First-principles data

compound & symmetry & system & expt. & functional & remark & highest phonon wavenumber at q = 0 (without LO–TO splitting) [cm^-1] \\
\hline
Zr2GeO6 & P-3m1 & - & - & rigid-ion Morse (force field) & without LO-TO splitting & 756 \\
SnSi3 & P3m1 & - & - & PET-OMAD-S (machine-learned potential) & without LO-TO splitting & 443 \\
CoNiSi4 & P4/mmm & +2% uniaxial strain along [001] & - & GFN1-xTB (tight binding) & without LO-TO splitting & 355 \\
SiSn & Pmma & - & - & SCAN & without LO-TO splitting & 417 \\
lead zirconate titanate 50/50 & Pmm2 & initialized in orthorhombic Pmm2 & - & SevenNet-0 (machine-learned potential) & without LO-TO splitting & 714 \\
CdHgAsBr & R3m & - & - & GGA-PBEsol & without LO-TO splitting & 196 \\
Hf3TiO8 & I-42m & - & - & GGA-PBE & without LO-TO splitting & 727 \\
LaH2F & P6/mmm & uniaxially strained by -3% along [11-20], zero transverse strain & - & GGA-PBEsol & without LO-TO splitting & 1193 \\
monteponite (cadmium monoxide) & - & pressurized to 6 GPa & CdO (rocksalt, Fm-3m) at ambient pressure: highest zone-centre phonon = 262 cm⁻¹ (infrared measurements) & PET-OMat-S (machine-learned potential) & without LO-TO splitting & 267 \\
wurtzite GaSb & P63mc & -0.5% uniaxial strain along [0001] & unstrained GaSb (zinc blende, F-43m): highest zone-centre phonon = 225.6 cm⁻¹ (Raman scattering) & MACE-MPA-0+D3(BJ) (machine-learned potential) & without LO-TO splitting & 215 \\
Nb4CN2 & I4/mmm & - & - & SevenNet-0 (machine-learned potential) & without LO-TO splitting & 567 \\
TiSiO4 & Cmmm & - & - & MACE-MPA-0+D3(BJ) (machine-learned potential) & without LO-TO splitting & 853 \\
Cd2SSe & - & isolated sheet, in the unit cell of Sn2SSe & - & WC & without LO-TO splitting & 269 \\
CuAu-type InGaAs2 & - & +1.5% (001) biaxial strain & - & revPBE & without LO-TO splitting & 221 \\
BaCaSn2O6 & Amm2 & - & - & SevenNet-l3i5 (machine-learned potential) & without LO-TO splitting & 723 \\
GeSi2 & I-4m2 & -1% uniaxial strain along [001] & - & PET-OMAD-S (machine-learned potential) & without LO-TO splitting & 477 \\
cubic Laves phase LaNi2 & - & -4.5% (001) biaxial strain & - & GGA-PBE & without LO-TO splitting & 248 \\
MgHgI4 & P-4m2 & +1.5% equibiaxial strain in (001), other strain components zero & - & CHGNet 0.3.0+D3(BJ) (machine-learned potential) & without LO-TO splitting & 259 \\
ScAl3C3 & P6_3/mmc & +2.25% (0001) biaxial strain & - & PET-OMAD-S (machine-learned potential) & without LO-TO splitting & 792 \\
Zn3SSeTe & P3m1 & - & - & PW91 & without LO-TO splitting & 300 \\
SnSi11 & P-4m2 & +1% biaxial strain in the (001) plane & - & GGA-PBEsol & without LO-TO splitting & 488 \\
TaRuN2 & P-6m2 & - & - & GGA-PBE & without LO-TO splitting & 575 \\
InAl2Sb3 & P3m1 & pressurized to 3 GPa & - & GGA-PBEsol & without LO-TO splitting & 336 \\
WMoS2Te2 & P-6m2 & - & - & r2SCAN+rVV10 & without LO-TO splitting & 435 \\